DFT results

Hg4S3Se [C2/m] | r2SCAN+rVV10 | density of states within about 0.2 eV of the Fermi level 0.395 states/eV per atom
LaLuO3 [P3m1], ε_biax = +2.4% in the (0001) plane | MACE-MPA-0 (machine-learned potential) | volume 15.0 Å³/atom
Ag2Ni3SbO8 [R-3m], pressurized to 12 GPa | LDA | magnetic moment 0.21 μB/atom
SnGe2Si3N8 [Pm] | PBEsol | bulk modulus 157 GPa
NaBiTi2O6 [P4mm] | HSE06 | computed band gap 4.13 eV [lab value: Na0.5Bi0.5TiO3 (alloy, R3c): optical gap 3.03 eV (ceramic, direct-gap Tauc extrapolation, UV-visible Tauc plot)]
LiAuSb [P-43m] | LDA | computed band gap 0.00 eV
YLuO3 [P3m1], ε_biax = +1% in the (11-20) plane | PBE | strain normal to the (11-20) plane -0.933 %
MoSi2 [Fm-3m] | PBEsol | volume 16.3 Å³/atom [lab value: MoSi2 (I4/mmm): volume 13.42 Å³/atom (diffraction)]
MnNi3 [P4/mmm], uniaxially strained by -0.8% along [001] | PET-OMat-S (machine-learned potential) | energy relative to the unstrained cell 0.324 meV/atom | uniaxial stress, positive in tension -1.196 GPa
PdMnO2 [P4/mmm] | CHGNet 0.3.0 (machine-learned potential) | volume 11.3 Å³/atom
GaAlNP [Pmm2], +1.5% [100] uniaxial strain, lateral dimensions fixed | LAK | computed band gap 0.39 eV
spinel MgAl2S4 | PBE0@PBE | computed band gap 4.17 eV [lab value: MgAl2S4 (Pnma): optical gap 4.33 eV (at 13 K, by optical absorption, on a single crystal)]
β-GaS | PBE+D3(BJ) | computed band gap 1.54 eV [lab value: band gap 2.58 eV (2H beta layered hexagonal, 300 K, optical absorption)]
1T-TiSe2, ε_biax = -2.4% in the (0001) plane | PBE+D3(BJ) | lowest optical phonon at the zone centre (negative if imaginary) 140.6 cm⁻¹
Al4As3Sb [R3m], ε_biax = +2% in the (0001) plane | PBEsol0 | computed band gap 1.78 eV
HfRuN2 [P-6m2], on the lattice of HfZrN2 | PW91 | density of states within about 0.2 eV of the Fermi level 0.903 states/eV per atom
AgCuSn [I4/mmm], -1.2% uniaxial strain along [110] | PET-OMAD-S (machine-learned potential) | energy relative to the unstrained cell 0.657 meV/atom | uniaxial stress, positive in tension -1.030 GPa
NaInCl4 [R-3m] | revPBE | computed smallest direct gap 2.289 eV
Na2FeO3 [Cmc21], ε_biax = -0.5% in the (001) plane | LDA+U | magnetic moment 0.00 μB/atom
Pd4GeTi [P-6m2] | SevenNet-l3i5 (machine-learned potential) | volume 15.4 Å³/atom
MnCoNi [P3m1] | MACE-MPA-0 (machine-learned potential) | volume 11.4 Å³/atom
aurivilliusite (Hg2OI), uniaxially strained by -0.8% along [100] | LDA | volume 24.3 Å³/atom [lab value: unstrained Hg2OI (C2/c): volume 25.21 Å³/atom (diffraction)]
rock-salt VC [Fm-3m] | PET-OMAD-S (machine-learned potential) | bulk modulus 284 GPa
Pt4SiGe3 [Pm] | PBEsol | density of states within about 0.2 eV of the Fermi level 0.459 states/eV per atom
TiNbB2 [P4/mmm] | PBEsol (remark: doubtful: it includes the strain energy of another functional's geometry) | formation energy -0.52 eV/atom
Pt3Ge [Fm-3m], pressurized to 15 GPa | r²SCAN | lattice constant a 6.154 Å | density 18.75 g/cm³ | mean distance to the nearest neighbour 2.665 Å | mean distance from the Pt site to its 8 nearest neighbours 2.665 Å
AlBAs2 [P-4m2] | HSE06 | computed band gap 1.34 eV
Ge2BiIn3Se8 [C222] | LDA | volume 24.9 Å³/atom
KLaZr2O6 [Amm2] | PBE0 | computed smallest direct gap 5.885 eV
Pb5C3Ge2 [P3m1], pressurized to 1.5 GPa | r²SCAN | density of states within about 0.2 eV of the Fermi level 0.200 states/eV per atom
Ba3Zr2TiO9 [P4/mmm] | SevenNet-0 (machine-learned potential) | volume 14.7 Å³/atom
RbCuTiN2 [P-4m2] | PET-OMat-S+D3(BJ) (machine-learned potential) (remark: without LO-TO splitting) | highest zone-center phonon 537 cm-1